DFT results

Q: What does HSE06 give for ordered Sn0.25Si0.75 (space group Cm)?
A: The theoretical band gap is 0.7 eV.

Task: estimate the TASK result for CuAu-ordered In0.5Ga0.5P (space group P-4m2).
Answer: theoretical band gap 2.1 eV
As measured, In0.5Ga0.5P (phase not stated) has a band gap of 1.8 eV.

Q: What does QSGW give for ScSbO4 (space group Cmmm)?
A: The theoretical band gap is 4.8 eV.

Task: estimate the DD-r2SCANH+SOC result for Sc3In2AlN6 (space group Amm2).
Answer: theoretical band gap 2.1 eV

Q: What does HSE06 give for Cu2Ni (space group Cmcm)?
A: The theoretical band gap is 0.0 eV.

Task: estimate the HISS result for GaSb3Se4Te2 (space group R3m) (+1.6% biaxial strain in the (0001) plane).
Answer: theoretical band gap 0.4 eV

Task: estimate the HSE06 result for Cs2TlCl3 (space group Immm).
Answer: theoretical band gap 5.0 eV

Task: estimate the r2SCAN result for CuPS3 (space group P42/mnm) (at 8 GPa).
Answer: theoretical band gap 1.1 eV
As measured, CuPS3 (P42/mnm) at ambient pressure has a band gap of 2.2 eV (298 K, UV-vis diffuse reflectance).

Q: What does PBEsol+DMFT give for MnCo (space group Pmma) (at 8 GPa)?
A: The theoretical band gap is 0.0 eV.

Task: estimate the r2SCAN result for LiCuAl2S4 (space group I-4) (on the lattice of LiCuAl2Se4).
Answer: theoretical band gap 2.1 eV

Q: What does DD-RSH-CAM+SOC give for CdTl2SiSe4 (space group I-42m)?
A: The theoretical band gap is 1.3 eV.

Task: estimate the HSE06 result for Ag2InBS4 (space group I-4).
Answer: theoretical band gap 2.2 eV

Q: What does HSEsol give for Ca2YS3 (space group P-3m1)?
A: The theoretical band gap is 0.0 eV.

Q: What does HSE06 give for InGa5Sb6 (space group P3m1)?
A: The theoretical band gap is 0.4 eV.

Task: estimate the HSE06+D3(BJ) result for HfSn3SSe7 (space group P3m1).
Answer: theoretical band gap 1.0 eV

Q: What does B1WC give for ordered Cd0.25Hg0.25Zn0.5Se (space group Cm) (+2% uniaxial strain along [100])?
A: The theoretical band gap is 1.2 eV.

Task: estimate the HSE06 result for SrRu3Ga2 (space group P6/mmm).
Answer: theoretical band gap 0.0 eV

Task: estimate the DD-PBE0 result for SrO (space group P63/mmc).
Answer: theoretical band gap 5.2 eV
In experiments on SrO (Fm-3m), the band gap is 5.8 eV.

Q: What does HSEsol give for InSn (space group I41/amd)?
A: The theoretical band gap is 0.0 eV.
Experiment gives InSn (phase not stated) a band gap of 0 eV (a metal, no gap).

Task: estimate the HSE06 result for Ba2CaO3 (space group C2/c).
Answer: theoretical band gap 4.5 eV

Q: What does HSE12 give for RuIr3 (space group Cmmm)?
A: The theoretical band gap is 0.0 eV.

Q: What does HSE06 give for SrLaNO (space group R3m)?
A: The theoretical band gap is 2.7 eV.

Q: What does HSE06 give for RhPt3Zn4 (space group P4/mmm) (+1.5% shear strain between [100] and [001])?
A: The theoretical band gap is 0.0 eV.

Task: estimate the HSE06 result for β-cristobalite SiO2 (space group I-42d) (+1.2% shear strain between [110] and [001]).
Answer: theoretical band gap 7.7 eV
When unstrained SiO2 (amorphous, fused silica) is measured, the band gap is 9.0 eV (298 K).